{"compound": "zircon-type ScVO4", "system": "under 6 GPa", "method": "DFT-LDA", "calculated lowest direct band-gap energy E_dir [eV]": 2.651, "experimental value": "ScVO4 (I41/amd) at ambient pressure: optical gap = 3.49 eV (77 K, lowest band of the luminescence excitation spectrum)"}
{"compound": "ordered RbBr0.75I0.25", "space_group": "Cmmm, orthorhombic", "method": "evGW@r²SCAN", "calculated lowest direct band-gap energy E_dir [eV]": 7.219}
{"compound": "Sr2CaO3", "space_group": "P-3m1", "method": "MS2", "calculated lowest direct band-gap energy E_dir [eV]": 3.842}
{"compound": "TiSn3S6Se2", "space_group": "C2/m, monoclinic", "system": "lattice parameters set to HfSn3S6Se2 values", "method": "GW (G0W0@r²SCAN)", "calculated lowest direct band-gap energy E_dir [eV]": 1.144}